PBEsol predicts that omega-Nb (uniaxial [11̄00] strain of +3%) (remark: without LO-TO splitting) has a highest zone-center phonon frequency of 195 cm⁻¹.

PBEsol gives cubic FeNi₃S₄ (P4̄3m) (remark: without LO-TO splitting) a highest zone-center phonon frequency of 401 cm⁻¹.

r²SCAN predicts that Sr2Li2HfSe5 (C2/m) (remark: without LO-TO splitting) has a highest zone-center phonon frequency of 415 cm⁻¹.

r²SCAN gives hexagonal CuRbS (P6₃/mmc) (remark: without LO-TO splitting) a highest zone-center phonon frequency of 234 cm⁻¹.

MACE-MPA-0 (machine-learned potential) predicts that monoclinic FKO₂Se (P2₁/m) (uniaxial [100] strain of +0.8%) (remark: without LO-TO splitting) has a highest zone-center phonon frequency of 843 cm⁻¹.

PBEsol gives monoclinic Ba₂PbSSe₃Sn (Pm) (uniaxial [001] strain of +1%) (remark: without LO-TO splitting) a highest zone-center phonon frequency of 190 cm⁻¹.

SevenNet-0 (machine-learned potential) gives Ag2CoSiO4 (I-42m) (remark: without LO-TO splitting) a highest zone-center phonon frequency of 776 cm⁻¹.

MACE-MPA-0 (machine-learned potential) gives InAu2Sb (Pm) (-1.5% uniaxial strain along [010]) (remark: without LO-TO splitting) a highest zone-center phonon frequency of 125 cm⁻¹.

PET-OMat-S+D3(BJ) (machine-learned potential) predicts that tetragonal As₄BeMgSn₂ (I4̄2m) (remark: without LO-TO splitting) has a highest zone-center phonon frequency of 526 cm⁻¹.

PBEsol predicts that orthorhombic ordered Mg₀.₈Hg₀.₂Se₀.₄Te₀.₆ (Imm2) (remark: without LO-TO splitting) has a highest zone-center phonon frequency of 290 cm⁻¹.

PET-OMat-S (machine-learned potential) predicts that orthorhombic AgCu₃Nb₆ (Amm2) ((010) plane strained biaxially by -2.25%) (remark: without LO-TO splitting) has a highest zone-center phonon frequency of 252 cm⁻¹.

rVV10 gives rhombohedral CS₁₄ (R3̄m) (under 3 GPa pressure) (remark: without LO-TO splitting) a highest zone-center phonon frequency of 1484 cm⁻¹.

r²SCAN predicts that K3ScBr6 (C2/m) (remark: without LO-TO splitting) has a highest zone-center phonon frequency of 241 cm⁻¹.

r²SCAN gives tetragonal Hf₂La₂O₅Se₂ (I4/mmm) (remark: without LO-TO splitting) a highest zone-center phonon frequency of 864 cm⁻¹.

Tersoff (force field) gives zinc-blende GaAs (F-43m) (+3.6% uniaxial strain along [111], other dimensions held) (remark: without LO-TO splitting) a highest zone-center phonon frequency of 334 cm⁻¹. In the lab, unstrained GaAs (F-43m) shows a highest zone-centre phonon of 269 cm⁻¹ (far-infrared ellipsometry).

PET-MAD-S 1.6 (machine-learned potential) gives Zn4Hg2Se4TeS (Cm) (remark: without LO-TO splitting) a highest zone-center phonon frequency of 261 cm⁻¹.

PBEsol gives KCoO2 (P4/nmm) (-1% biaxial strain in the (001) plane) (remark: not the ground state; without LO-TO splitting) a highest zone-center phonon frequency of 736 cm⁻¹.

rigid-ion Morse (force field) predicts that cubic GeMg₆O₈ (Fm3̄m) (remark: without LO-TO splitting) has a highest zone-center phonon frequency of 804 cm⁻¹.

HSE06 predicts that WO3 (Pbcn) (+1% uniaxial strain along [100], other dimensions held) (remark: without LO-TO splitting) has a highest zone-center phonon frequency of 1106 cm⁻¹.

PBEsol gives orthorhombic AsIn₃S₂ (Immm) (remark: without LO-TO splitting) a highest zone-center phonon frequency of 212 cm⁻¹.

PBEsol gives trigonal CaO₆SeSn (P312) (remark: without LO-TO splitting) a highest zone-center phonon frequency of 661 cm⁻¹.

SevenNet-0 (machine-learned potential) predicts that orthorhombic SSc₃Se₂ (Immm) (remark: without LO-TO splitting) has a highest zone-center phonon frequency of 262 cm⁻¹.

optB88-vdW predicts that hexagonal AgAuCs₂Te₂ (P6̄m2) (remark: without LO-TO splitting) has a highest zone-center phonon frequency of 133 cm⁻¹.

r²SCAN gives monoclinic Cl₄SeTe₃Zr₂ (Cm) (shear strain of +3% between the [100] and [010] directions) (remark: without LO-TO splitting) a highest zone-center phonon frequency of 280 cm⁻¹.

EAM (force field) gives tetragonal Ni₃Ti₅ (P4/mmm) (remark: without LO-TO splitting) a highest zone-center phonon frequency of 279 cm⁻¹.

MEAM (force field) gives tetragonal Pt₄Ti₃ (I4/mmm) (uniaxial [100] strain of +1.6%) (remark: without LO-TO splitting) a highest zone-center phonon frequency of 317 cm⁻¹.

r²SCAN predicts that tetragonal GeMgS₄Zn (I4̄) ([110] axis strained by +2.4%, remaining dimensions unchanged) (remark: without LO-TO splitting) has a highest zone-center phonon frequency of 380 cm⁻¹.

SevenNet-0 (machine-learned potential) predicts that rhombohedral MoTa₂V₃ (R3̄m) (remark: without LO-TO splitting) has a highest zone-center phonon frequency of 212 cm⁻¹.

GFN1-xTB (tight binding) predicts that PtNi2Si4 (R-3m) (remark: without LO-TO splitting) has a highest zone-center phonon frequency of 288 cm⁻¹.

PET-OMat-S (machine-learned potential) gives TaNi2Si2 (I4/mmm) (remark: without LO-TO splitting) a highest zone-center phonon frequency of 544 cm⁻¹.

PET-OMAD-S (machine-learned potential) predicts that tetragonal ordered Cd₀.₂Hg₀.₈Te (I4̄) (remark: without LO-TO splitting) has a highest zone-center phonon frequency of 147 cm⁻¹. In the lab, Cd0.2Hg0.8Te (alloy, F-43m) shows a highest zone-centre phonon of 153.7 cm⁻¹ (film, 30 K, far-infrared reflectivity).

optPBE-vdW gives tetragonal CaMg₂Pd₃ (P4/mmm) (remark: without LO-TO splitting) a highest zone-center phonon frequency of 274 cm⁻¹.